Simulation summary

[PBEsol] gallium(III) nitride (GaN), +3% (112̄0) biaxial strain, out-of-plane dimension fixed (remark: without LO-TO splitting): highest phonon wavenumber at q = 0 (without LO–TO splitting) = 623 cm^-1 [experimental value: unstrained GaN (P63mc): highest zone-centre phonon = 692 cm⁻¹ (300 K, inelastic x-ray scattering)]
[PBE+D3(BJ)] ordered In₀.₂₅Ga₀.₇₅Te₀.₂₅Se₀.₇₅ (space group P3m1, #156), sheared by +1.2% between the [11̄00] and [112̄0] axes (remark: without LO-TO splitting): highest phonon wavenumber at q = 0 (without LO–TO splitting) = 289 cm^-1
[Stillinger-Weber (force field)] Cd2ZnSeTe2 (space group P3m1) (remark: without LO-TO splitting): highest phonon wavenumber at q = 0 (without LO–TO splitting) = 290 cm^-1
[PW91] fluorite-type magnesium difluoride (remark: without LO-TO splitting): highest phonon wavenumber at q = 0 (without LO–TO splitting) = 387 cm^-1 [experimental value: MgF2 (P42/mnm): highest zone-centre phonon = 515 cm⁻¹ (polarized Raman scattering at room temperature)]
[rev-vdW-DF2] 1T-HfSe2 (space group P-3m1), +3% biaxial strain in the (0001) plane (remark: without LO-TO splitting): highest phonon wavenumber at q = 0 (without LO–TO splitting) = 198 cm^-1
[rev-vdW-DF2] Cd3In (space group Pm-3m) (remark: without LO-TO splitting): highest phonon wavenumber at q = 0 (without LO–TO splitting) = 122 cm^-1
[EAM (force field)] WMo₂ (space group P3̄m1, #164), +2.4% biaxial strain parallel to (0001) (remark: without LO-TO splitting): highest phonon wavenumber at q = 0 (without LO–TO splitting) = 237 cm^-1
[PET-OMat-S (machine-learned potential)] hexagonal perovskite rubidium nickel trichloride (remark: without LO-TO splitting): highest phonon wavenumber at q = 0 (without LO–TO splitting) = 269 cm^-1
[PBE+D3(BJ)] CuAu-type In₀.₅Ga₀.₅As (remark: without LO-TO splitting): highest phonon wavenumber at q = 0 (without LO–TO splitting) = 239 cm^-1
[MACE-MPA-0 (machine-learned potential)] Ba₂SrPb₃O₉ (space group Cmmm, #65) (remark: without LO-TO splitting): highest phonon wavenumber at q = 0 (without LO–TO splitting) = 630 cm^-1
[PBEsol] ordered In₀.₂₅Ga₀.₅Al₀.₂₅Sb (space group Pm, #6) (remark: without LO-TO splitting): highest phonon wavenumber at q = 0 (without LO–TO splitting) = 308 cm^-1
[PET-OMAD-S (machine-learned potential)] glaserite-type K₁.₅Na₀.₅CrO₄, P = 1.5 GPa (remark: without LO-TO splitting): highest phonon wavenumber at q = 0 (without LO–TO splitting) = 978 cm^-1 [experimental value: K1.5Na0.5CrO4 (P-3m1) at ambient pressure: highest zone-centre phonon = 943.5 cm⁻¹ (powder, 297 K, infrared absorption)]
[GFN1-xTB (tight binding)] NbSi₅C₆ (space group P3m1, #156) (remark: without LO-TO splitting): highest phonon wavenumber at q = 0 (without LO–TO splitting) = 822 cm^-1
[LDA] dicalcium nitride hydride (Ca₂NH) (space group P3̄m1, #164), sheared by +4.5% between the [112̄0] and [11̄00] axes (remark: without LO-TO splitting): highest phonon wavenumber at q = 0 (without LO–TO splitting) = 789 cm^-1
[GFN1-xTB (tight binding)] ordered Si₀.₅Ge₀.₅ (space group Ama2, #40), +2% uniaxial deformation along [010], cell otherwise fixed (remark: without LO-TO splitting): highest phonon wavenumber at q = 0 (without LO–TO splitting) = 410 cm^-1 [experimental value: Si0.5Ge0.5 (diamond-type random alloy, Fd-3m): highest zone-centre phonon = 490 cm⁻¹ (film, 300 K, Raman scattering)]
[Tersoff (force field)] 4H-germanium (space group P6₃/mmc, #194) (remark: without LO-TO splitting): highest phonon wavenumber at q = 0 (without LO–TO splitting) = 330 cm^-1 [experimental value: Ge (diamond, Fd-3m): highest zone-centre phonon = 300.7 cm⁻¹ (single crystal, 298 K, Raman scattering)]
[PBE+D3(BJ)] indium sulphide (In₂S₃) (space group R3̄m, #166), +1.5% biaxial strain parallel to (0001) (remark: without LO-TO splitting): highest phonon wavenumber at q = 0 (without LO–TO splitting) = 279 cm^-1 [experimental value: unstrained In2S3 (beta, I41/amd): highest zone-centre phonon = 368 cm⁻¹ (300 K, Raman)]
[vdW-DF] iron diantimonide (FeSb₂) (space group Pnnm, #58) (remark: without LO-TO splitting): highest phonon wavenumber at q = 0 (without LO–TO splitting) = 238 cm^-1 [experimental value: highest zone-centre phonon = 269 cm⁻¹ (orthorhombic Pnnm, single crystal, 295 K, polarized infrared reflectance)]
[PET-OMat-S (machine-learned potential)] PtFe₃SiS₂ (space group R3̄m, #166) (remark: doubtful: it relaxed to a cell whose proportions differ from the given one's by over 8%; without LO-TO splitting): highest phonon wavenumber at q = 0 (without LO–TO splitting) = 447 cm^-1
[RPBE] Al2Nb (space group P6/mmm) (remark: without LO-TO splitting): highest phonon wavenumber at q = 0 (without LO–TO splitting) = 376 cm^-1
[PBE+D3(BJ)] ordered Zn₀.₂₅Cd₀.₇₅Te (space group P4̄3m, #215), uniaxial strain ε = -3.6% along [110] (remark: without LO-TO splitting): highest phonon wavenumber at q = 0 (without LO–TO splitting) = 175 cm^-1
[PBE+D3(BJ)] ordered TiNCl₀.₅Br₀.₅ (space group Pmm2, #25), +1.5% (001) biaxial strain, out-of-plane dimension fixed (remark: without LO-TO splitting): highest phonon wavenumber at q = 0 (without LO–TO splitting) = 611 cm^-1
[PBE] ordered In₀.₅Ga₀.₅N (space group P3m1, #156) (remark: without LO-TO splitting): highest phonon wavenumber at q = 0 (without LO–TO splitting) = 619 cm^-1
[PBEsol] cuprite dicopper oxide, +1.2% biaxial strain parallel to (001) (remark: without LO-TO splitting): highest phonon wavenumber at q = 0 (without LO–TO splitting) = 663 cm^-1 [experimental value: unstrained Cu2O (cuprite, Pn-3m): highest zone-centre phonon = 605 cm⁻¹ (single crystal, infrared reflectance with Kramers-Kronig transformation)]
[PBE] AuAgCd₂ (space group Fm3̄m, #225) (remark: without LO-TO splitting): highest phonon wavenumber at q = 0 (without LO–TO splitting) = 119 cm^-1
[PBEsol] rutile stannic oxide, -0.75% biaxial strain parallel to (110) (remark: without LO-TO splitting): highest phonon wavenumber at q = 0 (without LO–TO splitting) = 749 cm^-1 [experimental value: unstrained SnO2 (rutile, P42/mnm): highest zone-centre phonon = 782 cm⁻¹ (single crystal, B2g)]
[PET-OMat-S (machine-learned potential)] thortveitite-type magnesium diarsenate (space group C2/m, #12), +3% biaxial strain parallel to (010) (remark: without LO-TO splitting): highest phonon wavenumber at q = 0 (without LO–TO splitting) = 906 cm^-1 [experimental value: unstrained Mg2As2O7 (C2/m): highest zone-centre phonon = 1006 cm⁻¹ (powder, highest infrared absorption maximum)]
[PBEsol] CuAu-I-type GaAs₀.₅Sb₀.₅, +3% biaxial strain parallel to (001) (remark: without LO-TO splitting): highest phonon wavenumber at q = 0 (without LO–TO splitting) = 235 cm^-1
[MACE-MPA-0 (machine-learned potential)] ScAlAs₂ (space group I4₁/amd, #141) (remark: without LO-TO splitting): highest phonon wavenumber at q = 0 (without LO–TO splitting) = 270 cm^-1
[PBE] WZ aluminium arsenide (remark: without LO-TO splitting): highest phonon wavenumber at q = 0 (without LO–TO splitting) = 349 cm^-1 [experimental value: AlAs (zinc blende, F-43m): highest zone-centre phonon = 363 cm⁻¹ (Raman)]
[PET-OMAD-S+D3(BJ) (machine-learned potential)] ZrPtS₄ (space group C2/m, #12), uniaxial strain ε = -0.8% along [001] (remark: without LO-TO splitting): highest phonon wavenumber at q = 0 (without LO–TO splitting) = 354 cm^-1
[LDA] MoReS₄, sheet, biaxially strained in plane by +1% (remark: without LO-TO splitting): highest phonon wavenumber at q = 0 (without LO–TO splitting) = 421 cm^-1